DFT results

## ordered ZrSi₁.₅Ge₁.₅C [R3m]
r2SCAN results
a: 3.409 Å
c lattice constant: 53.34 Å
ρ: 4.719 g/cm³
average nearest-neighbor distance: 2.182 Å

## KH3F4 [R-3c], +1.5% uniaxial strain along [1-100]
PBE results
a: 7.518 Å
c lattice constant: 12.82 Å
ρ: 1.893 g/cm³
average nearest-neighbor distance: 1.268 Å
minimum distance from K to its nearest neighbors: 2.737 Å
distance from potassium to the furthest atom in its first coordination sphere: 2.762 Å
experimental value: unstrained KH3F4 (R-3c): a = 7.458, c = 11.818 Å (crystal structure determination)

## Cu2InGaO4 [P2/m], -2% uniaxial strain along [100]
LDA results
a: 5.306 Å
cell parameter along the b axis: 3.123 Å
c lattice constant: 5.975 Å
ρ: 6.610 g/cm³
average nearest-neighbor distance: 1.870 Å
minimum distance from In to its nearest neighbors: 2.132 Å

## CoPt2Ni [Pmmm], -4.5% biaxial strain in the (001) plane
PBEsol results
a: 2.547 Å
cell parameter along the b axis: 3.454 Å
c lattice constant: 5.585 Å
ρ: 17.16 g/cm³
average nearest-neighbor distance: 2.547 Å
minimum distance from Ni to its nearest neighbors: 2.547 Å

## TiSn₂S₃Se₃ [P3m1], +1.6% biaxial strain parallel to (0001)
PBE+D3(BJ) results
a: 3.716 Å
c lattice constant: 17.30 Å
ρ: 4.963 g/cm³
average nearest-neighbor distance: 2.592 Å
minimum distance from S to its nearest neighbors: 2.458 Å
distance from sulfur to the furthest atom in its first coordination sphere: 2.602 Å

## ordered Mg₀.₄Cd₀.₂Zn₀.₄O [R3m]
PBE results
a: 3.320 Å
c lattice constant: 41.32 Å
ρ: 4.695 g/cm³
average nearest-neighbor distance: 2.008 Å
minimum distance from Cd to its nearest neighbors: 2.175 Å
distance from cadmium to the furthest atom in its first coordination sphere: 2.236 Å

## ordered CoGe₀.₅Si₀.₅ [P2₁]
PBE results
a: 4.535 Å
cell parameter along the b axis: 4.537 Å
c lattice constant: 4.551 Å
ρ: 7.752 g/cm³
average nearest-neighbor distance: 2.345 Å
conventional unit-cell parameter β: 90.61 degrees

## alpha-Ti, +0.8% biaxial strain parallel to (0001)
PBEsol results
a: 2.920 Å
c lattice constant: 4.549 Å
ρ: 4.734 g/cm³
average nearest-neighbor distance: 2.831 Å
minimum distance from Ti to its nearest neighbors: 2.831 Å
distance from titanium to the furthest atom in its first coordination sphere: 2.920 Å
experimental value: unstrained Ti (α (hcp), P63/mmc): density 4.54 g/cm³ (293 K); unstrained Ti (α, hcp, P63/mmc): a = 2.95, c = 4.683 Å (commercially pure)

## ScInO₃ [R3c], -2.4% biaxial strain parallel to (0001)
PBEsol results
a: 5.270 Å
c lattice constant: 14.78 Å
ρ: 5.822 g/cm³
average nearest-neighbor distance: 2.048 Å
minimum distance from Sc to its nearest neighbors: 2.034 Å
distance from scandium to the furthest atom in its first coordination sphere: 2.176 Å

## ferroelectric orthorhombic HfO₂, uniaxially strained by -2.4% along [010]
PBEsol results
a: 5.249 Å
cell parameter along the b axis: 4.878 Å
c lattice constant: 5.052 Å
ρ: 10.81 g/cm³
average nearest-neighbor distance: 2.037 Å
minimum distance from O to its nearest neighbors: 2.005 Å
experimental value: unstrained HfO2 (tetragonal, P42/nmc): density 10.01 g/cm³ (high-temperature phase)

## ordered InSe₀.₇₅S₀.₂₅ [R3m]
PBE+D3(BJ) results
a: 4.000 Å
c lattice constant: 49.42 Å
ρ: 5.299 g/cm³
average nearest-neighbor distance: 2.630 Å

## In₂Al₂N₃P [Pmm2]
r2SCAN results
a: 3.425 Å
cell parameter along the b axis: 3.534 Å
c lattice constant: 9.849 Å
ρ: 4.967 g/cm³
average nearest-neighbor distance: 2.049 Å
minimum distance from N to its nearest neighbors: 1.935 Å

## WMoN2 [Pmm2], -3% biaxial strain in the (100) plane
PBE results
a: 2.934 Å
cell parameter along the b axis: 2.791 Å
c lattice constant: 4.831 Å
ρ: 12.92 g/cm³
average nearest-neighbor distance: 2.143 Å
minimum distance from N to its nearest neighbors: 2.118 Å

## B1 PbS, external pressure of 6 GPa
r2SCAN results
a: 5.805 Å
ρ: 8.124 g/cm³
average nearest-neighbor distance: 2.903 Å
minimum distance from Pb to its nearest neighbors: 2.903 Å
distance from lead to the furthest atom in its first coordination sphere: 2.903 Å
ΔV/V_0: -8.280 %
experimental value: PbS (Fm-3m) at ambient pressure: density 7.5 g/cm³ (300 K); PbS (NaCl type, Fm-3m) at ambient pressure: a = 5.92 Å (298 K)

## HfMoC [Pnma]
PBE results
a: 11.01 Å
cell parameter along the b axis: 3.156 Å
c lattice constant: 4.952 Å
ρ: 11.06 g/cm³
average nearest-neighbor distance: 2.168 Å

## In2ScAlN4 [R3m], -0.5% biaxial strain in the (0001) plane
PBEsol results
a: 3.147 Å
c lattice constant: 31.00 Å
ρ: 6.698 g/cm³
average nearest-neighbor distance: 2.204 Å
minimum distance from Al to its nearest neighbors: 2.118 Å
distance from aluminum to the furthest atom in its first coordination sphere: 2.138 Å

## 4H-SiC, uniaxially strained by +2.4% along [11̄00]
PBEsol results
a: 3.135 Å
c lattice constant: 10.07 Å
ρ: 3.151 g/cm³
average nearest-neighbor distance: 1.895 Å
minimum distance from C to its nearest neighbors: 1.894 Å
distance from carbon to the furthest atom in its first coordination sphere: 1.915 Å
experimental value: unstrained SiC (4H, P63mc): a = 3.08 Å (may contain about 1 at% Al, X-ray diffraction), density 3.2 g/cm³

## EuPdSi₃ [Cmmm]
PBE+U results
a: 4.068 Å
cell parameter along the b axis: 22.41 Å
c lattice constant: 4.255 Å

## GeSi₅ [Cm], +2.4% biaxial strain parallel to (001)
r2SCAN results
a: 11.04 Å
cell parameter along the b axis: 3.947 Å
c lattice constant: 12.58 Å
ρ: 2.581 g/cm³
average nearest-neighbor distance: 2.382 Å
minimum distance from Ge to its nearest neighbors: 2.420 Å

## ordered AlP₀.₅Sb₀.₅ [R3m], external pressure of 4 GPa
r2SCAN results
a: 4.040 Å
c lattice constant: 19.94 Å
ρ: 3.654 g/cm³
average nearest-neighbor distance: 2.414 Å
minimum distance from Sb to its nearest neighbors: 2.552 Å
distance from antimony to the furthest atom in its first coordination sphere: 2.611 Å

## ordered Si₀.₅Ge₀.₄Sn₀.₁ [R3m], external pressure of 4 GPa
r2SCAN results
a: 3.919 Å
c lattice constant: 48.32 Å
ρ: 4.261 g/cm³
average nearest-neighbor distance: 2.380 Å
minimum distance from Ge to its nearest neighbors: 2.364 Å
distance from germanium to the furthest atom in its first coordination sphere: 2.508 Å

## RbCdGeAs2 [P-1], -3.6% uniaxial strain along [100]
PBE results
a: 8.214 Å
cell parameter along the b axis: 8.738 Å
c lattice constant: 8.948 Å
ρ: 4.858 g/cm³
average nearest-neighbor distance: 2.719 Å
minimum distance from Cd to its nearest neighbors: 2.672 Å
experimental value: RbCdGeAs2 (P-1): a = 8.269, b = 8.452, c = 8.735 Å (single crystal, 173 K, single-crystal X-ray diffraction, on the paper's own axes)

## Ba2ScTe3F [I4mm], at 3 GPa
PBE results
a: 5.550 Å
c lattice constant: 15.14 Å
ρ: 5.139 g/cm³
average nearest-neighbor distance: 2.641 Å
avg. 1NN shell distance (Ba site): 3.191 Å

## orthorhombic MgGeN₂
PBE results
a: 5.550 Å
cell parameter along the b axis: 6.659 Å
c lattice constant: 5.223 Å
ρ: 4.300 g/cm³
average nearest-neighbor distance: 1.929 Å
minimum distance from Ge to its nearest neighbors: 1.870 Å
experimental value: a = 5.494, b = 6.611, c = 5.166 Å (wurtzite-derived orthorhombic, powder, on the paper's own axes), density 4.41 g/cm³ (X-ray density, X-ray powder diffraction)